Calculated properties

According to r2SCAN, the Co-Al compound Co2Al3 [I4/mmm] has a near-Fermi-level density of states (DOS, window half-width ≈ 0.4 eV) of 0.267 states/eV per atom, a spin polarisation in the vicinity of the Fermi level of 46.34 % and a maximum local spin moment of 0.767 μB.
At the HSE06 level, LaCoPbGeSi [Imm2] shows a near-Fermi-level density of states (DOS, window half-width ≈ 0.4 eV) of 0.296 states/eV per atom and a ΔE_mix vs. I4mm LaCoGe2Si and I4mm LaCoPb2Si of 47.88 meV atom⁻¹.
According to PBEsol, neutral Vac(Ni) in Co-Ni-Al compound Co2NiAl [I-4m2] (32-atom cell) has a near-Fermi-level density of states (DOS, window half-width ≈ 0.4 eV) of 1.048 states/eV per atom, a spin polarisation in the vicinity of the Fermi level of -50.91 %, a total spin magnetic moment of the cell of 21.12 μB and a maximum local spin moment of 1.455 μB.
According to PBEsol, the Y-Ni compound YNi3 [C2/m] has a near-Fermi-level density of states (DOS, window half-width ≈ 0.4 eV) of 0.995 states/eV per atom, a spin polarisation in the vicinity of the Fermi level of -5.21 % and a maximum local spin moment of 0.074 μB. As measured, YNi3 (R-3m) has an ordered moment of 0.073 μB (for Ni, neutron diffraction).
According to LDA, neutral Va(C) in V2CGe [R3m] (28-atom cell) has a near-Fermi-level density of states (DOS, window half-width ≈ 0.4 eV) of 0.648 states/eV per atom.
According to r2SCAN, Ba(La) (14-fold site) in La-Ga-Al compound La3GaAl3 [P-1] (1 in 12) (remark: doubtful: the cells may differ in a second way, such as a distortion that only some of them made, so their differences needn't come from the stated change) has a near-Fermi-level density of states (DOS, window half-width ≈ 0.4 eV) of 0.753 states/eV per atom.
At the PBEsol level, Cs(Ra) in radium strontium platinum oxide (Ra2SrPtO6) [Fm-3m] (1 in 8) shows a near-Fermi-level density of states (DOS, window half-width ≈ 0.4 eV) of 0.664 states/eV per atom.
According to r²SCAN+SOC, As(Sb) in Cu3SbS4 [Pmn2_1] (1 in 4) has a near-Fermi-level density of states (DOS, window half-width ≈ 0.4 eV) of 0.186 states/eV per atom.
At the MS-PBEl level, neutral Ga(Se) in In4GaTe3Se2 [C2/m] (30-atom cell) shows a near-Fermi-level density of states (DOS, window half-width ≈ 0.4 eV) of 0.351 states/eV per atom.
At the LDA level, L12 TiPt3 shows a near-Fermi-level density of states (DOS, window half-width ≈ 0.4 eV) of 0.759 states/eV per atom.
According to r²SCAN+D3(BJ), scandium titanium nitride (Sc5Ti3N8) [R-3m] has a near-Fermi-level density of states (DOS, window half-width ≈ 0.4 eV) of 0.252 states/eV per atom.
According to LAK, TaPtGe [Pnma] has a near-Fermi-level density of states (DOS, window half-width ≈ 0.4 eV) of 0.464 states/eV per atom.